[HSE06] Zn₂Si₂P₃As in #5: CBM effective mass = 0.33 m₀
[r2SCAN] MoBa₃O₆ in #12, +2.25% shear, axes [100] and [010]: CBM effective mass = 0.88 m₀
[MS1] TiCdN₂ in #122, lattice parameters set to ZnTiN₂ values: CBM effective mass = 0.51 m₀
[r2SCAN] C13H16Ru in P212121, at 4 GPa: CBM effective mass = 3.49 m₀
[LDA] K5AgO2Se in P4/mmm, +1% uniaxial strain along [001]: CBM effective mass = 0.48 m₀
[LDA] Ne in Im-3m, +3% biaxial strain in the (001) plane: CBM effective mass = 0.72 m₀ [observed: unstrained Ne (solid, Fm-3m): electron mass = 0.5 m_e (from Wannier series of CH3I impurity, impurity exciton spectra)]
[LDA] rock-salt rubidium fluoride in #225: CBM effective mass = 0.44 m₀
[PBEsol] AgSeO₂F in #11, lattice parameters set to NaSeO₂F values: CBM effective mass = 1.18 m₀
[PBEsol+D3] AlRbSe₂O₈ in #164: CBM effective mass = 0.47 m₀
[HSE06+D3(BJ)] C₈H₁₈N₄O₆ in #14: CBM effective mass = 4.44 m₀
[LDA] HfZr2PtSe8 in P2/m (remark: doubtful: the gap is so narrow that the bands may be inverted): CBM effective mass = 0.49 m₀
[HSE06] spinel zinc gallate in #227: CBM effective mass = 0.27 m₀
[WC] NbBiBa₂O₆ in #12: CBM effective mass = 0.46 m₀
[PBEsol] cesium hexafluorobromate in #166, +3% [0001] uniaxial strain (remark: doubtful): CBM effective mass = 2.69 m₀
[HSE06] MgGe₂Sn₂O₅ in #8 (remark: doubtful: the cell's symmetry or starting geometry may have kept it from a lower structure): CBM effective mass = 0.49 m₀
[r2SCAN] CaBiO2Br in C2/m: CBM effective mass = 0.52 m₀
[LDA] TiSi₂O₆ in #5, +3.6% shear, axes [001] and [010] (remark: doubtful): CBM effective mass = 6.00 m₀
[r2SCAN] AgIn3P2Te2 in P-4m2: CBM effective mass = 0.05 m₀
[r²SCAN+D3(BJ)] C₆H₁₈Cl₄P₂Si in #14, pressure: 2 GPa (remark: doubtful): CBM effective mass = 2.48 m₀
[PBEsol] Zn₆HgCdTe₈ in #8, +1.5% [010] uniaxial strain: CBM effective mass = 0.06 m₀
[HSE06] CdPb₃SSe₃ in #44, +2% [100] uniaxial strain, lateral dimensions fixed: CBM effective mass = 0.18 m₀
[r2SCAN] Hg₂Cd₃S₄Se in #119: CBM effective mass = 0.07 m₀
[LAK] Sn₄MgTe₅ in #87: CBM effective mass = 0.27 m₀
[LDA] Bi2O2Se in I4/mmm, +2.25% shear strain between [001] and [100]: CBM effective mass = 0.17 m₀ [observed: unstrained Bi2O2Se (tetragonal anti-ThCr2Si2 type, I4/mmm): electron mass = 0.17 m_e (single crystal, in the basal plane, Shubnikov-de Haas)]
[LAK] K₆OSe₂ in #164: CBM effective mass = 0.35 m₀
[r²SCAN+D3(BJ)] C₁₀H₈As₃O₆V in #5: CBM effective mass = 1.03 m₀
[PBEsol] Be₂Cd₃S₃Te₂ in #119: CBM effective mass = 0.13 m₀
[HSE06] NiPt₂Zr₃Ge₃ in #156, +1% biaxial strain in (112̄0), no Poisson relaxation (remark: doubtful): CBM effective mass = 0.90 m₀
[rSCAN] BiMgKCl₆ in #149, pressure: 3 GPa: CBM effective mass = 1.22 m₀
[SOGGA] tetragonal lanthanum vanadate in #141, +2% [100] uniaxial strain, lateral dimensions fixed: CBM effective mass = 1.20 m₀
[PBEsol] Rb2GeClBr5 in I4mm: CBM effective mass = 0.32 m₀
[r2SCAN] MoV₂O₈ in #35, +2% biaxial strain in (010), no Poisson relaxation: CBM effective mass = 1.05 m₀